Simulation summary

formula & symmetry & system & functional & remark & result & experiment \\
\hline
WSSe & P$\bar{6}$m2 & -3% biaxial strain parallel to (0001), zero out-of-plane strain & PBE+D3(BJ) & without LO-TO splitting & ω$_{max}$(Γ) 439 cm^-1 & WSSe (Janus 2H-type monolayer, P3m1): highest zone-centre phonon = 420 cm⁻¹ (monolayer, 298 K, Raman) \\
Sr$_2$HfSnO$_6$ & P4/mmm & - & rVV10 & - & volume per atom 14.2 Å3/atom & - \\
Hf$_5$NbN$_6$ & C2/m & +1% strain applied along the [100] axis & DFT (PBEsol) & - & DOS near E$_F$ (about ±0.4 eV) 0.314 states/eV per atom; elastic strain energy 1.409 meV per atom; uniaxial stress σ (positive in tension) 4.229 GPa & - \\
Co2NiCu & Cm & - & DFT (PBE) & - & net magnetization 0.93 μB/atom & - \\
In$_2$NP & P$\bar{3}$m1 & - & DFT-LDA & doubtful: it includes the strain energy of another functional's geometry & formation energy 0.29 eV atom⁻¹ & - \\
Mo2Se3Te & Imm2 & - & rev-vdW-DF2 & - & hole effective mass m$_h$* harmonically averaged over directions 1.244 m0 & - \\
NaCl-type BaTe & - & - & MS2 & without LO-TO splitting & ω$_{max}$(Γ) 93 cm^-1 & - \\
InP & P6$_3$mc & in the InAs lattice & HSE06 hybrid DFT & - & calculated bandgap 0.88 eV & InP (P63mc): band gap = 1.42 eV (nanostructure, 300 K, photoluminescence) \\
HfZrSi$_2$O$_8$ & I$\bar{4}$m2 & -4.5% biaxial strain parallel to (001), zero out-of-plane strain & PET-OMAD-S (machine-learned potential) & - & elastic strain energy 75.86 meV per atom; average in-plane stress (σ$_{xx}$ + σ$_{yy}$)/2 (tensile > 0) -28.42 GPa & - \\
WNb$_2$ & Fmmm & - & SevenNet-0 (machine-learned potential) & - & volume per atom 17.7 Å3/atom & - \\
PdPtSbAs & P3m1 & - & PET-MAD-S 1.6 (machine-learned potential) & - & B$_0$ 110 GPa & - \\
Sc$_2$AlGaO$_6$ & Cm & +2.4% (010) biaxial strain & PET-OMat-S (machine-learned potential) & - & elastic strain energy 13.88 meV per atom; average in-plane stress (σ$_{xx}$ + σ$_{yy}$)/2 (tensile > 0) 7.928 GPa & - \\
CsCl-type CoAl & - & - & PET-OMAD-S (machine-learned potential) & - & volume per atom 11.2 Å3/atom & - \\
BaPbZr$_2$O$_6$ & P4/mmm & - & DFT (PBEsol) & doubtful & volume per atom 14.4 Å3/atom & - \\
Co$_3$Cu$_3$Sn$_2$ & Pmm2 & +1.2% strain applied along the [100] axis & DFT (PBEsol) & - & volume per atom 13.0 Å3/atom & - \\
Cu$_2$HgSnS$_4$ & Pmn2$_1$ & - & r2SCAN meta-GGA & - & total energy with respect to the I$\bar{4}$2m structure 3.81 meV per atom & - \\